Simulation summary

compound & space group & system & observed & functional & remark & result \\
\hline
MnCo3Ni12 & P4/mmm & - & - & r2SCAN meta-GGA & doubtful: the cell isn't fully relaxed & magnetization M 1.1 μ_B/atom \\
ordered Zr₀.₅Hf₀.₅S₁.₇₅Se₀.₂₅ & Cm & - & - & r2SCAN meta-GGA & - & volume 24 Å³ per atom \\
copper gallium oxide CuGaO₂ & Pna2₁ & uniaxial [001] strain of -0.8% & unstrained CuGaO2 (Pna21): volume 11.90 Å³/atom (293 K, diffraction) & r2SCAN meta-GGA & - & volume 12 Å³ per atom \\
SbBN₂ & P2₁/m & - & - & r2SCAN+D3(BJ) & - & volume 18 Å³ per atom \\
alpha-nitrogen (N) & - & - & - & HSE06+D3(BJ) & doubtful & hole effective mass (harmonic mean over directions) 8.546 m₀ \\
ordered BaIn₀.₅Al₀.₅ & R3m & - & - & PET-OMat-S (machine-learned potential) & - & elastic stiffness coefficient c44 0.97 GPa; isotropic Poisson ratio (VRH) 0.206 \\
ordered CsLaTe₀.₅Se₁.₅ & P3m1 & - & - & GW (G₀W₀@HSE06) & - & theoretical electronic band gap 2.9 eV \\
Pt₂Ga₂Sn intermetallic & P-3m1 & - & - & HSE12 & - & volume 18 Å³ per atom \\
CuAg₃Au₃In₃ intermetallic & P3m1 & - & - & PET-OMat-S (machine-learned potential) & - & arithmetic mean of the Voigt and Reuss shear moduli 14.36 GPa; Young's modulus (Voigt–Reuss–Hill average) 40.57 GPa; elastic stiffness coefficient c11 99.42 GPa; elastic stiffness coefficient c12 77.13 GPa; elastic stiffness coefficient c13 53.64 GPa; elastic stiffness coefficient c33 128.8 GPa \\
Ag4Cu3Al & I4/mmm & on the lattice of Pt4Cu3Al & - & LAK & - & near-Fermi-level density of states (DOS, window half-width ≈ 0.2 eV) 0.282 states/eV per atom \\
EuCuSF & P4/nmm & +1% uniaxial strain along [001] & unstrained EuCuSF (P4/nmm): volume 16.85 Å³/atom (diffraction) & PET-OMat-S (machine-learned potential) & - & volume 17 Å³ per atom \\
Sr6Pt2Au & P-31m & +1.2% biaxial strain in the (0001) plane & - & optB88-vdW & doubtful: the k-mesh, or the interpolation on it, may be too coarse & near-Fermi-level density of states (DOS, window half-width ≈ 0.2 eV) 0.503 states/eV per atom \\
MoMnRuZn intermetallic & F-43m & in the unit cell of MoMnFeZn & - & rVV10 & - & near-Fermi-level density of states (DOS, window half-width ≈ 0.2 eV) 0.841 states/eV per atom; average Fermi velocity 2.536 10⁵ m/s; spin polarization P close to the Fermi level -60.08 %; largest atomic spin magnetic moment 0.727 μ_B \\
strontium uranium copper sulfide Sr₂UCu₂S₅ & C2/m & - & - & PBEsol+SOC & - & largest atomic spin magnetic moment 1.614 μ_B; highest atom-resolved orbital moment m_L in absolute value 1.967 μ_B \\
Cs₂SnCl₅Br & I4mm & - & - & HSE06 hybrid DFT & - & theoretical electronic band gap 3.8 eV \\
In₅GaN₃As₃ & Cm & - & - & MACE-MPA-0 (machine-learned potential) & - & θ_D from the mean sound velocity 240.4 K \\
BaSrSnBiO₆ & F-43m & - & - & DFT (PBEsol) & - & ΔH_f -2.0 eV/atom \\
BeMg₃Se₂Te₂ & Pmm2 & - & - & DFT (PBEsol) & doubtful & hole effective mass (harmonic mean over directions) 0.425 m₀ \\
CoPd intermetallic & Pnma & - & CoPd (alloy, Fm-3m): saturation moment per atom 1.165 μB (magnetic induction) & OFR2 & - & magnetization M 1.1 μ_B/atom \\
UAuCu₄ intermetallic & F-43m & uniaxial [001] strain of +1.6% & - & DFT-LDA & not the ground state & near-Fermi-level density of states (DOS, window half-width ≈ 0.2 eV) 2.009 states/eV per atom; spin polarization P close to the Fermi level 84.22 %; largest atomic spin magnetic moment 1.274 μ_B \\
niobium vanadium carbide NbV₂C₂ & R-3m & - & - & PET-OMAD-S (machine-learned potential) & - & elastic stiffness coefficient c44 85.29 GPa; isotropic Poisson ratio (VRH) 0.296; longitudinal sound speed in the polycrystalline material 7.486 km s⁻¹; v_t (polycrystal) 4.029 km s⁻¹; θ_D from the mean sound velocity 604.6 K \\
CrPtNi₆ intermetallic & P4/mmm & - & - & DFT (PBEsol) & - & mass per unit volume 11.23 g/cm3; mean NN distance 2.453 Å; unit cell dimension a 3.538 Å; c 7.074 Å; Pt-site bond length averaged over the 12 nearest neighbours 2.546 Å \\
LiTiCoSn & F-43m & on the lattice of LiTiRhSn & - & DD-r2SCANH & - & theoretical smallest direct gap 1.648 eV; largest atomic spin magnetic moment 0.001 μ_B \\
calcium palladium germanide CaPdGe & P2₁/c & - & - & MACE-MPA-0 (machine-learned potential) & - & lowest optical phonon frequency at Γ (imaginary shown as negative) 53.17 1/cm \\
magnesium manganese selenide MgMnSe₂ & P-4m2 & at 3 GPa & - & PBEsol+SOC & - & largest atomic spin magnetic moment 4.241 μ_B; highest atom-resolved orbital moment m_L in absolute value 0.013 μ_B \\
cesium gold germanide Cs₃AuGe₄ & Pmmn & uniaxial [010] strain of -1.5% & unstrained Cs3AuGe4 (Pmmn): volume 35.69 Å³/atom (diffraction) & LAK & - & volume 38 Å³ per atom \\
manganese iron magnesium nitride MnFe₂MgN & P4/mmm & (001) plane strained biaxially by +2%, remaining dimensions unchanged & - & sX-LDA & - & theoretical electronic band gap 0.0 eV \\
IrSn intermetallic & Pm-3m & - & - & DFT (PBEsol) & - & ΔH_f 0.1 eV/atom \\
Ta4MoRuC2N4 & Cm & - & - & r2SCAN meta-GGA & - & minimum distance from Ru to its nearest neighbors 2.037 Å; d_max from Ru to its first coordination shell 2.538 Å \\
manganese mercury fluoride MnHgF₂ & C2/m & (001) plane strained biaxially by +3%, remaining dimensions unchanged & - & r2SCAN meta-GGA & - & magnetization M 0.0 μ_B/atom \\
Ni₆ZnIn intermetallic & P-6m2 & opposite spins on successive (0001) layers & - & DFT (PBEsol) & - & near-Fermi-level density of states (DOS, window half-width ≈ 0.2 eV) 1.624 states/eV per atom; largest atomic spin magnetic moment 0.000 μ_B; energy with respect to the ferromagnetically initialized state 9.73 meV per Ni atom \\
CoCu₃Al₄ intermetallic & P4/mmm & - & - & DFT (PBEsol) & - & magnetization M 0.0 μ_B/atom \\